| formula | symmetry | system | method | remark | result | measured |
|---|---|---|---|---|---|---|
| Ag₂SiSe₃ | No. 15 | - | DFT (r2SCAN) | - | formation energy per atom -0.2 eV per atom | - |
| Cs₄AuIBrCl | No. 10 | - | DFT (r2SCAN) | - | mean Br–neighbor distance (6 nearest neighbors) 3.674 Å; mean I–neighbor distance (6 nearest neighbors) 3.819 Å | - |
| VNi₂Zn | No. 123 | - | r²SCAN-L | - | computed band gap 0.0 eV | - |
| Pb₄Cd₂S₃Se₃ | No. 12 | - | DFT (r2SCAN) | - | cell volume per atom 26 Å³/atom | - |
| Be2HgZnTe4 | P3m1 | - | PBEsol+U | - | lowest Γ-point phonon frequency excluding acoustic modes (imaginary reported as negative) 21.66 cm^-1 | - |
| Ag₂HgGeTe₂Se₂ | No. 5 | - | DFT-PBEsol | - | computed band gap 0.0 eV | - |
| Ge₃SeTe₂ | No. 15 | - | DFT (r2SCAN) | - | computed smallest direct gap 0.216 eV | - |
| Sc₃ZnAl₂ | No. 123 | +3% biaxial strain in the (110) plane | MACE-MPA-0 (machine-learned potential) | - | strain energy per atom 17.32 meV atom⁻¹; mean in-plane normal stress in the tension-positive convention 4.405 GPa | - |
| GeSi4C5 | I-4m2 | - | DFT (r2SCAN) | - | formation energy per atom -0.2 eV per atom | - |
| Mo₆As₅P | No. 189 | - | SCAN+rVV10 | - | computed band gap 0.0 eV | - |
| ScAlB4 | P6/mmm | 1 + 1 superlattice | DFT (r2SCAN) | - | near-Fermi-level density of states (DOS, window half-width ≈ 0.4 eV) 0.177 states/eV per atom; isotropically averaged Drude plasma energy 5.896 eV; free-carrier plasma energy in the ab plane 5.135 eV; c-axis Drude plasma frequency 7.181 eV; orientation-averaged ρλ product 11.93 10⁻¹⁶ Ω m²; resistivity–mean free path product in the basal plane 15.69 10⁻¹⁶ Ω m² | - |
| Ba₂PbSrO₄ | No. 65 | - | hybrid DFT (HSE06) | - | largest normal-mode wavenumber at the simulation cell's Brillouin-zone center 433.0 cm^-1 | - |
| Rb₂PtSe₂ | No. 71 | +3.6% biaxial strain in the (100) plane | hybrid DFT (HSE06) | - | cell volume per atom 32 Å³/atom | - |
| Y₄CNO₂ | No. 139 | on the lattice of Sc4CNO2 | DFT (r2SCAN) | - | average nearest-neighbor distance ⟨dNN⟩ 2.236 Å; average nearest-neighbor distance at the 6-coordinate Y site 2.255 Å | - |
| Co₂B | No. 12 | - | DFT-PBEsol | - | lowest Γ-point phonon frequency excluding acoustic modes (imaginary reported as negative) 194.4 cm^-1 | - |
| AlBP₂ | No. 160 | at 6 GPa | DFT (r2SCAN) | - | volume change -4.878 % | - |
| ScAsO₃ | No. 160 | - | DFT (r2SCAN) | without LO-TO splitting | highest-frequency Γ mode without LO–TO splitting 750 cm^-1 | - |
| H₄PbNCl₃ | No. 146 | +2.25% shear strain between [1-100] and [0001] | DFT (r2SCAN) | - | low-frequency dielectric constant 17 | - |
| CsLiZnS₂ | No. 119 | - | ωB97X | - | computed band gap 8.4 eV | - |
| Tl₂Ga₂S₂TeSe | No. 6 | - | DFT-PBEsol | - | lowest Γ-point phonon frequency excluding acoustic modes (imaginary reported as negative) 34.70 cm^-1 | - |
| NaGaH₄ | No. 216 | - | PBEsol+D3(BJ) | - | cell volume per atom 12 Å³/atom | NaGaH4 (Cmcm): volume = 13.32 Å³/atom (diffraction) |
| Ca3La2 | R-3m | at 4 GPa | DFT-PBEsol | - | lowest Γ-point phonon frequency excluding acoustic modes (imaginary reported as negative) 31.25 cm^-1 | - |
| TaZr₂ | No. 65 | - | WC | doubtful: it includes the strain energy of another functional's geometry | formation energy per atom 0.2 eV per atom | - |
| TiNb₃C₃ | No. 160 | - | r²SCAN+SOC | - | cell volume per atom 12 Å³/atom | - |
| Sb3Se2 | R-3m | - | WC | - | formation energy per atom -0.1 eV per atom | - |
| MoMnAl | No. 107 | - | DFT-PBEsol | - | cell volume per atom 13 Å³/atom | - |
| Cd₄ZnSeTe₄ | No. 119 | -2.25% biaxial strain in the (001) plane | Stillinger-Weber (force field) | - | strain energy per atom 7.245 meV atom⁻¹; mean in-plane normal stress in the tension-positive convention -1.639 GPa | - |
| La₄Ag₃Zn | No. 123 | at 8 GPa | MS-PBEl | - | cell volume per atom 24 Å³/atom | - |
| CaInLaGa | No. 216 | - | vdW-DF-C09 | - | formation energy per atom -0.5 eV per atom | - |
| Ba₂ZrSnO₆ | No. 225 | - | PET-OMAD-S (machine-learned potential) | - | cell volume per atom 14 Å³/atom | - |
| Ba₃Ti₂O₇ | No. 42 | -0.75% uniaxial strain along [010] | DFT (r2SCAN) | - | low-frequency dielectric constant 33 | - |
| CuAlSe₂ | No. 84 | - | optB88-vdW | - | formation energy per atom -0.6 eV per atom | - |